When the (110) surface of chalcopyrite magnesium silicon arsenide (I-42d) (10.5 Å thick layer) is calculated with r²SCAN, the surface energy σ is 0.75 J/m².
When Bi substituting for Sb in hexagonal Na3Sb (P63/mmc) (1 in 6) is calculated with PBEsol+D3(BJ), the calculated largest Eg near the Fermi energy is 0.307 eV and the calculated energy gap between occupied and unoccupied states is 0.307 eV. As measured, undoped Na3Sb (α, P63/mmc) has a band gap of 1.1 eV.
We ran PBEsol on the (11-20) surface of TaNbN2 (P-6m2) (7.4 Å thick layer) (remark: doubtful: it includes the strain energy of another functional's geometry) and found that its surface energy σ is 3.45 J/m².
We ran PBE+D3(BJ) on CdSnS2 (P4/mmm) and found that its mean atomic volume is 22.1 Å^3/atom.
When a neutral O vacancy in ScAlO3 (scandium aluminate) (R3c) (supercell of 70 atoms) is calculated with PBE0 (remark: doubtful), the calculated largest Eg near the Fermi energy is 3.913 eV.
When cubic BaSnO3 (Pm-3m) is calculated with r²SCAN, the Hill shear modulus is 102.5 GPa, the Hill-averaged Young's modulus is 252.9 GPa, the c11 is 293.3 GPa, the c12 is 90.45 GPa, the c44 is 103.3 GPa and the ν (Hill average) is 0.233. Measurements on it find a shear modulus of 99.9 GPa (polycrystal, 95% dense, ultrasonic pulse-echo), a Young's modulus of 244 GPa (cubic, ceramic, 298 K, about 95% dense) and a Poisson's ratio of 0.221 (polycrystal, 95% dense, ultrasonic pulse-echo).
When a 2D form of VSe2 (vanadium diselenide) (P-3m1) (N = 4 layers) is calculated with PBEsol, the calculated bandgap is 0.00 eV.
We ran r²SCAN on a 2D form of BiScInSbTe6 (remark: doubtful) and found that its E_vac − E_CBM is 4.92 eV.
We ran PET-OMat-S+D3(BJ) (machine-learned potential) on a substitutional Ba impurity at the Rb site in cubic rubidium cadmium fluoride (Pm-3m) (1/8 substitution) and found that its energy of substitution is -2.25 eV.
We ran LDA on LaNdO3 (P3m1) and found that its net magnetic moment μ is 0.60 Bohr magnetons per atom.
When the (001) surface of tetragonal WSi2 (I4/mmm) (7.9 Å film) is calculated with r²SCAN, the average DOS within approximately ±0.2 eV of the Fermi level is 0.487 states/eV per atom.
When the (100) surface of orthorhombic platinum monogermanide (11.4 Å thick layer) is calculated with PBEsol (remark: doubtful), the average DOS within approximately ±0.2 eV of the Fermi level is 0.307 states/eV per atom.